DFT results

LaCdGa (P6₃/mmc)
functional: HISS
mean density of states in a window of roughly ±0.2 eV centred on E_F: 0.365 states/eV per atom

C₁₁H₁₂FIN₄O₃ (P1), P = 2 GPa
functional: rVV10
lowest optical phonon frequency at Γ (imaginary shown as negative): 50.02 cm⁻¹

In3AlAs3P (P3m1)
functional: PET-OMAD-S (machine-learned potential)
formation enthalpy: -0.24 eV/atom

ordered Mg₀.₅Zn₀.₅Se (Pmc2₁)
functional: rSCAN
orientationally averaged effective hole mass (harmonic average): 0.453 mₑ

Ti₂Br₅F (Amm2)
functional: HSE06+D3
computed E_g^dir: 1.661 eV

AgInGeS4 (I-4)
functional: PBEsol
formation enthalpy: -0.41 eV/atom

Hf₄GaS₈ (F4̄3m)
functional: PBEsol
bulk modulus B_0: 51 GPa

ScAuGa (P6̄2m)
functional: optPBE-vdW
mean density of states in a window of roughly ±0.2 eV centred on E_F: 0.301 states/eV per atom

Ba₂CuFeO₃S (P4/nmm), -3.6% (100) biaxial strain, out-of-plane dimension fixed
functional: HSE06
magnetic moment: 0.62 μB per atom

Ba₂CaCu₂Tl₂O₈ (I4/mmm), P = 8 GPa
functional: r2SCAN
ΔV/V_0: -6.891 %

SrCaPtCuAl₄ (C2), Amm2 ordered phase
functional: BEEF-vdW
mean density of states in a window of roughly ±0.4 eV centred on E_F: 0.432 states/eV per atom

NbMoTi₂O₈ (C222), biaxial ε_∥ = -4.5%, (001) plane
functional: MS2
remark: doubtful: the average over energy may be far from the value at the Fermi level itself, and can even change the other way
mean density of states in a window of roughly ±0.4 eV centred on E_F: 0.228 states/eV per atom

TaW₂ (Fd3̄m)
functional: PBEsol
bulk modulus B_0: 275 GPa

Eu2BiSb2 (Immm), at 0.5 GPa
functional: N12
magnetic moment: 2.74 μB per atom

Ca2LaIn9 (I4/mmm), I4/mmm order with 67% unlike pairs
functional: HSE06
remark: doubtful: it includes the strain energy of another functional's geometry
formation enthalpy: -0.41 eV/atom

VAu₃ (Pm3̄m)
functional: r2SCAN
mean density of states in a window of roughly ±0.2 eV centred on E_F: 0.737 states/eV per atom
Fermi-surface average of v_F: 3.340 10⁵ m/s
spin polarization ratio near the Fermi energy: 46.25 %

ZnSe (R3m), +1.5% biaxial strain in the (0001) plane
functional: HSE06
computed E_g^dir: 2.223 eV
lab value: unstrained ZnSe (cubic, F-43m): band gap 2.6 eV

ScAgHfSe₄ (Imma)
functional: r2SCAN
cell volume per atom: 25.0 Å3/atom

C₁₂H₁₆CdN₂O₈ (C2/m), P = 6 GPa
functional: r2SCAN+D3(BJ)
longest center-to-vertex distance in the C coordination polyhedron: 1.477 Å
ΔV/V_0: -16.71 %

delafossite PdCoO₂, strained +4.5% in shear between [11̄00] and [0001]
functional: r2SCAN
mean density of states in a window of roughly ±0.2 eV centred on E_F: 0.125 states/eV per atom
elastic strain energy: 3.962 meV/atom
shearing stress: 2.764 GPa

Cs2NiTeO6 (P-3m1), at 8 GPa
functional: evGW@r2SCAN
computed E_g^dir: 5.177 eV

NiMn₂TiO₆ (R3)
functional: PET-OMat-S (machine-learned potential)
elastic tensor component C44: 70.94 GPa
isotropic Poisson ratio (VRH): 0.298
speed of sound (longitudinal, polycrystalline): 7.339 km/s
polycrystalline transverse sound velocity: 3.939 km/s
elastic Debye temperature θ_D: 596.9 K

ordered PbS₀.₂₅Se₀.₅Te₀.₂₅ (Fmmm)
functional: MN12-SX
remark: doubtful
k at 589 nm: 0.589

α-CW2 (P-3m1)
functional: SevenNet-0 (machine-learned potential)
elastic tensor component C44: 81.99 GPa
isotropic Poisson ratio (VRH): 0.414
speed of sound (longitudinal, polycrystalline): 4.809 km/s
polycrystalline transverse sound velocity: 1.845 km/s
elastic Debye temperature θ_D: 266.8 K
lab value: CW2 (P-31m): Poisson's ratio 0.286 (polycrystal); CW2 (phase not stated): Debye temperature 330 K

Mg₃Nb₂O₈ (C2/m)
functional: DD-RSH-CAM
onset energy of strong light absorption (abs. coeff. 10/μm): 8.063 eV
reflectance at 589 nm: 8.341 %
RI at 589 nm: 1.812
k at 589 nm: 0.000
RI at 193 nm: 2.072
k at 193 nm: 0.000

K₂NaSnOF₅ (I4mm)
functional: HSE06+BSE
E_b^exc of the direct-exciton ground state: 2.034 eV
energy of the lowest optically active exciton: 2.619 eV
BSE refractive index at 589 nm: 1.613

half-Heusler LiInGe
functional: PBEsol
isotropic Poisson ratio (VRH): 0.200
speed of sound (longitudinal, polycrystalline): 4.354 km/s
polycrystalline transverse sound velocity: 2.665 km/s
elastic Debye temperature θ_D: 318.9 K

Pb5Bi2OSe (P4/mmm)
functional: r2SCAN
computed bandgap energy: 0.00 eV

C12H12Br2Cl2AuN2 (P-1)
functional: r2SCAN+D4
remark: doubtful: it includes the strain energy of another functional's geometry
formation enthalpy: -0.13 eV/atom

CaYPTe (R3m)
functional: SevenNet-0 (machine-learned potential)
lowest optical phonon frequency at Γ (imaginary shown as negative): 98.98 cm⁻¹

BiSbTe₃, 2D slab, +4% uniaxial strain along the shortest lattice vector
functional: PBEsol
cell parameter a: 4.451 Å
unit-cell edge length b: 7.346 Å
mean nearest-neighbor separation: 3.016 Å
geometric thickness (center to center of the outermost atoms): 7.323 Å
shortest Te nearest-neighbour distance: 2.922 Å
longest center-to-vertex distance in the Te coordination polyhedron: 3.210 Å

Sr₂UP₂O₁₀ (C2/m)
functional: HISS
cell volume per atom: 14.1 Å3/atom